Benchmark for Cr2GeC MAX phase (P63/mmc)

Poisson's ratio
- lab: 0.29 (ultrasound)
- calculated, BLYP: 0.297
- calculated, revTPSS: 0.284
- calculated, AM05: 0.319
- calculated, HSE06: 0.236
- calculated, LAK: 0.23
- calculated, LDA: 0.321
- calculated, PBE+D3: 0.294
- calculated, vdW-DF3-opt2: 0.302
- calculated, vdW-DF2: 0.294
- calculated, r2SCAN: 0.158
- calculated, PBE: 0.294
- calculated, B3LYP: 0.24
- calculated, HSEsol: 0.221
- calculated, PBEsol: 0.308

Bulk modulus
- lab: 182 GPa (compression to 50 GPa)
- lab: 169 GPa (powder, synchrotron XRD in a diamond anvil cell to 48 GPa)
- lab: 165 GPa (sound velocities)
- calculated, rev-vdW-DF2: 194 GPa
- calculated, PBEsol: 207 GPa
- calculated, revTPSS: 200 GPa
- calculated, r2SCAN: 95 GPa
- calculated, revPBE+D3: 208 GPa
- calculated, revPBE: 170 GPa
- calculated, PBE: 183 GPa
- calculated, AM05: 223 GPa
- calculated, vdW-DF2: 139 GPa
- calculated, HSE06: 155 GPa
- calculated, BEEF-vdW: 170 GPa
- calculated, RPBE: 165 GPa
- calculated, SCAN: 135 GPa
- calculated, LDA: 235 GPa